Simulation summary

Experimentally, Mn2AlB2 (Cmmm) has a = 2.92, b = 11.08, c = 2.89 Å (diffraction, on the paper's own axes).
Task: estimate the GGA-PBEsol result for Mn2AlB2 MAB phase (space group Cmmm) (spins 120° spiral).
Answer: lattice constant a 2.869 Å, cell parameter along the b axis 10.99 Å, lattice parameter c 2.791 Å, crystallographic density Dx 5.981 g/cm3 and average nearest-neighbor distance ⟨dNN⟩ 1.990 Å

Q: What does r²SCAN give for Al5As4InP2 (space group P3m1) (at 1 GPa)?
A: The effective mass of electrons is 0.34 m_0.

Task: estimate the PET-MAD-S 1.6 (machine-learned potential) result for Zn2OS (space group I-42d).
Answer: volume per atom 15.2 Å³/atom

Q: What does rev-vdW-DF2 give for Bi2HgSn (space group Fm-3m) (at 4.5 GPa)?
A: The computed energy band gap is 0.00 eV.

Task: estimate the PET-OMAD-S (machine-learned potential) result for Cu2HgPbS3Se (space group Cc).
Answer: formation energy from the elements -0.22 eV atom⁻¹

Q: What does HISS give for Mg5Zn (space group Amm2) ((100) in-plane biaxial strain of +3%)?
A: The computed energy band gap is 0.00 eV.

Task: estimate the r²SCAN result for Ni2Rh5Ti (space group I4/mmm).
Answer: electronic DOS in a window of about ±0.2 eV centered on the Fermi energy 1.243 states/eV per atom

Q: What does r²SCAN give for Al4Cu3La2Mg (space group P-4m2)?
A: The computed energy band gap is 0.00 eV.

Q: What does r2SCAN+D3(BJ) give for C6H14N2Te10 (space group P-1)?
A: The Voigt–Reuss–Hill shear modulus is 7.34 GPa, the modulus of elasticity (Hill average) is 18.46 GPa and the Poisson's ratio (Voigt–Reuss–Hill average) is 0.257.

Task: estimate the GGA-PBEsol result for CoCu10Ni5 (space group Cmmm).
Answer: electronic DOS in a window of about ±0.4 eV centered on the Fermi energy 1.007 states/eV per atom, spin polarization near the Fermi level -31.78 % and maximum local spin moment 1.521 μ_B

Q: What does WC give for Pt8Rh (space group I4/mmm) (uniaxial strain ∥ [001]: +1.5%)?
A: The electronic DOS in a window of about ±0.2 eV centered on the Fermi energy is 1.895 states/eV per atom.

Task: estimate the MS-PBEl result for Ag2BiCl6Tl (space group R-3) (remark: doubtful: it includes the strain energy of another functional's geometry).
Answer: formation energy from the elements -0.70 eV atom⁻¹

Task: estimate the HSE result for MgSiB4 (space group Cmmm).
Answer: computed energy band gap 0.00 eV

Q: What does MACE-MPA-0 (machine-learned potential) give for Ag7Ni (space group Fm-3m)?
A: The Voigt–Reuss–Hill shear modulus is 31.36 GPa, the modulus of elasticity (Hill average) is 84.37 GPa, the elastic stiffness constant C11 is 113.0 GPa, the elastic stiffness constant C12 is 79.85 GPa, the elastic stiffness constant C44 is 47.95 GPa and the highest Γ-point phonon frequency of the simulation cell is 172.2 cm⁻¹.

Task: estimate the GGA-PBEsol result for GeMg2P4Sn (space group I-4).
Answer: static dielectric constant κ 12.1

Task: estimate the MS-B86bl result for Cl6CsTa (space group F-43m).
Answer: computed Eg (direct) 3.263 eV

Q: What does GGA-PBEsol give for AgCu4Pt3 (space group P2/m)?
A: The electronic DOS in a window of about ±0.2 eV centered on the Fermi energy is 0.408 states/eV per atom.

Task: estimate the BEEF-vdW result for As2In3LiS2 (space group P-4m2).
Answer: volume per atom 26.6 Å³/atom

Q: What does HSE give for N3TiY2 (space group Cmmm)?
A: The computed energy band gap is 0.00 eV.

Q: What does GGA-PBEsol give for Sn2CdTe3 (space group C2/c) (on the lattice of Sn2GeTe3)?
A: The electronic DOS in a window of about ±0.4 eV centered on the Fermi energy is 0.220 states/eV per atom.

Task: estimate the r²SCAN result for La3Y2GaO9 (space group P3m1).
Answer: formation energy from the elements -3.34 eV atom⁻¹

Q: What does GGA-PBEsol give for MgO8Te2Zn (space group P2) (at the lattice parameters of MgZnW2O8)?
A: The effective mass of electrons is 0.27 m_0.

Q: What does MACE-MPA-0 (machine-learned potential) give for AsSSc2 (space group R-3m)?
A: The bulk modulus is 85 GPa.

Task: estimate the r2SCAN+D3(BJ) result for At2GeSc2 (space group R-3m) ((0001) biaxial strain, ε∥ = -3%, ε⊥ = 0).
Answer: computed energy band gap 0.00 eV